Calculated properties

Ca3Fe2PbO9 (space group P-3m1, #164), on the lattice of Ba3Fe2PbO9
functional: r²SCAN
remark: without LO-TO splitting
top zone-centre optical mode: 659 cm^-1

Mg2NbCu3 (space group P4/mmm)
functional: HSE06
remark: without LO-TO splitting
top zone-centre optical mode: 248 cm^-1

Al2SbBi (space group P-4m2, #115)
functional: PET-OMAD-S (machine-learned potential)
remark: without LO-TO splitting
top zone-centre optical mode: 319 cm^-1

2H-WS2 (space group P63/mmc), +1.12% shear strain between [11-20] and [0001]
functional: HSE06+D3
remark: without LO-TO splitting
top zone-centre optical mode: 460 cm^-1
measured: unstrained WS2 (P63/mmc): highest zone-centre phonon 438.3 cm⁻¹ (powder, 300 K, infrared reflectance)

Ti3Rh (space group Pm-3n)
functional: PBEsol
remark: without LO-TO splitting
top zone-centre optical mode: 312 cm^-1

Zn2HfTiO6 (space group R3, #146)
functional: PBEsol
remark: without LO-TO splitting
top zone-centre optical mode: 751 cm^-1

SnTiO3 (space group P21/m, #11), +1.2% biaxial strain in the (010) plane
functional: rVV10
remark: without LO-TO splitting
top zone-centre optical mode: 749 cm^-1
measured: unstrained SnTiO3 (R-3): highest zone-centre phonon 706 cm⁻¹ (powder, 300 K, Raman)

chalcopyrite MgSiP2 (space group I-42d), +3% uniaxial strain along [100]
functional: r²SCAN
remark: without LO-TO splitting
top zone-centre optical mode: 482 cm^-1

Bi2OTe2 (space group C2/m, #12)
functional: SevenNet-0+D3(BJ) (machine-learned potential)
remark: without LO-TO splitting
top zone-centre optical mode: 469 cm^-1

Pt2CuZn (space group Cmmm)
functional: HSE12s
remark: without LO-TO splitting
top zone-centre optical mode: 225 cm^-1

Li3Tl (space group Fm-3m, #225), at 1.5 GPa
functional: r²SCAN
remark: without LO-TO splitting
top zone-centre optical mode: 368 cm^-1

In2Al2GaN4As (space group Imm2, #44)
functional: SevenNet-l3i5 (machine-learned potential)
remark: without LO-TO splitting
top zone-centre optical mode: 589 cm^-1

ScInN2 (space group P4/nmm)
functional: PBEsol
remark: without LO-TO splitting
top zone-centre optical mode: 586 cm^-1

ZrTiSi (space group I4/mmm, #139), +2.4% biaxial strain in the (001) plane
functional: PET-OMat-S (machine-learned potential)
remark: without LO-TO splitting
top zone-centre optical mode: 321 cm^-1

MgBe2SeS2 (space group Cc, #9), -2.4% uniaxial strain along [001]
functional: r²SCAN
remark: without LO-TO splitting
top zone-centre optical mode: 558 cm^-1

GaAl5PAs5 (space group P3m1, #156), -2.4% biaxial strain in the (0001) plane
functional: PBEsol
remark: without LO-TO splitting
top zone-centre optical mode: 445 cm^-1

Pb6SnTe7 (space group R-3m, #166)
functional: PBEsol
remark: without LO-TO splitting
top zone-centre optical mode: 127 cm^-1

CsMgAgS2 (space group Cmme, #67), +1.5% biaxial strain in the (010) plane
functional: r²SCAN
remark: without LO-TO splitting
top zone-centre optical mode: 380 cm^-1

BaCu2 (space group Fd-3m)
functional: PET-OMAD-S (machine-learned potential)
remark: without LO-TO splitting
top zone-centre optical mode: 124 cm^-1

NiAs-type MgTe (space group P63/mmc, #194)
functional: AM05
remark: without LO-TO splitting
top zone-centre optical mode: 304 cm^-1

C (space group R-3m), +3.6% uniaxial strain along [0001]
functional: LDA
remark: doubtful: the k-mesh, or the interpolation on it, may be too coarse; without LO-TO splitting
top zone-centre optical mode: 1612 cm^-1
measured: unstrained C (diamond, Fd-3m): highest zone-centre phonon 1332 cm⁻¹ (single crystal, T2g, Raman)

TaNb3Mo4 (space group Pmmm, #47), +0.8% uniaxial strain along [010]
functional: r²SCAN
remark: without LO-TO splitting
top zone-centre optical mode: 253 cm^-1

PbO (space group Pmn21, #31)
functional: rev-vdW-DF2
remark: without LO-TO splitting
top zone-centre optical mode: 408 cm^-1

Sc2RuPt (space group P4/mmm, #123), +1% biaxial strain in the (100) plane
functional: PBEsol
remark: without LO-TO splitting
top zone-centre optical mode: 327 cm^-1

Ca2MgN6C6O6 (space group R-3, #148)
functional: r²SCAN
remark: without LO-TO splitting
top zone-centre optical mode: 1578 cm^-1

Sc2ZrIn (space group P4/mmm, #123), +2% biaxial strain in the (001) plane
functional: HSE06
remark: without LO-TO splitting
top zone-centre optical mode: 217 cm^-1

SrPb5S6 (space group C2/m, #12)
functional: r²SCAN
remark: without LO-TO splitting
top zone-centre optical mode: 238 cm^-1

TiAgAl6 (space group P4/mmm, #123)
functional: PET-OMAD-S (machine-learned potential)
remark: without LO-TO splitting
top zone-centre optical mode: 341 cm^-1

orthorhombic PtSi (space group Pnma, #62)
functional: PBEsol
remark: without LO-TO splitting
top zone-centre optical mode: 409 cm^-1

Ba2CoGa (space group R3m, #160), on the lattice of Ba2PtGa
functional: SevenNet-l3i5 (machine-learned potential)
remark: without LO-TO splitting
top zone-centre optical mode: 124 cm^-1

CrRh4 (space group I4/m)
functional: PET-OMat-S (machine-learned potential)
remark: without LO-TO splitting
top zone-centre optical mode: 218 cm^-1

In2Al3As5 (space group I-4m2), at 2 GPa
functional: r²SCAN
remark: without LO-TO splitting
top zone-centre optical mode: 385 cm^-1